Computed values

r2SCAN predicts that BaGe₂N₅Nb in #186 has a mean atomic volume of 13.6 A^3/atom.

r2SCAN gives TaW2N5 in Pca21 a mean atomic volume of 10.6 A^3/atom.

r2SCAN predicts that Mg3MnCoNi in F-43m has a mean atomic volume of 15.8 A^3/atom.

r2SCAN predicts that CMo₃Ta₃ in #123 has a mean atomic volume of 15.2 A^3/atom.

r²SCAN+rVV10 gives PtZrIrS5 in P21/m a mean atomic volume of 19.6 A^3/atom.

r2SCAN gives CaMo4Au2 in R3m a mean atomic volume of 18.7 A^3/atom.

r2SCAN gives InO₅TiY in #123 a mean atomic volume of 14.6 A^3/atom.

r2SCAN gives La21Fe8C12Sb7 in Fm-3m a mean atomic volume of 23.5 A^3/atom. As measured, it has a volume of 23.02 Å³/atom (293 K, diffraction).

r2SCAN predicts that thoria in #225 has a mean atomic volume of 14.7 A^3/atom. As measured, ThO2 (Fm-3m) has a volume of 14.63 Å³/atom (diffraction).

r2SCAN gives CoPt₂Sc in #139 a mean atomic volume of 15.2 A^3/atom.

r2SCAN predicts that I₄P₂S in #43 has a mean atomic volume of 42.4 A^3/atom.

r2SCAN gives W₄Zn₃ in #69 a mean atomic volume of 15.2 A^3/atom.

r²SCAN+rVV10 predicts that NbS₅Y₂ in #58 has a mean atomic volume of 20.0 A^3/atom.

r²SCANh gives NaO₆TaW in #62 a mean atomic volume of 15.4 A^3/atom.

r2SCAN predicts that In₂O₆Ru in #18 has a mean atomic volume of 12.2 A^3/atom.

r2SCAN predicts that LiMnOs₃ in #19 has a mean atomic volume of 14.2 A^3/atom.

r²SCAN+U predicts that BaInNiO₄ in #4 has a mean atomic volume of 17.4 A^3/atom.

r²SCAN+rVV10 gives BeCd₂HgTe₄ in #36 a mean atomic volume of 31.1 A^3/atom.

r²SCAN+U+rVV10 gives CrF₈V in #2 a mean atomic volume of 12.7 A^3/atom.

r2SCAN predicts that WN2 in Fd-3m (no spin) has a mean atomic volume of 25.6 A^3/atom. In the lab, WN2 (R-3m) shows a volume of 13.18 Å³/atom (diffraction).

r²SCAN+U predicts that CuMn₂O₆W in #1 has a mean atomic volume of 11.3 A^3/atom.

r2SCAN gives Mg₃Na₂Pb₂ in #132 a mean atomic volume of 25.7 A^3/atom.

r²SCAN+U predicts that layered Li2MnO3 in C2/m has a mean atomic volume of 8.2 A^3/atom. In experiments on it, the volume is 8.24 Å³/atom (diffraction).

r²SCAN+rVV10 gives Y2Mn2Te5 in C2/m a mean atomic volume of 30.2 A^3/atom.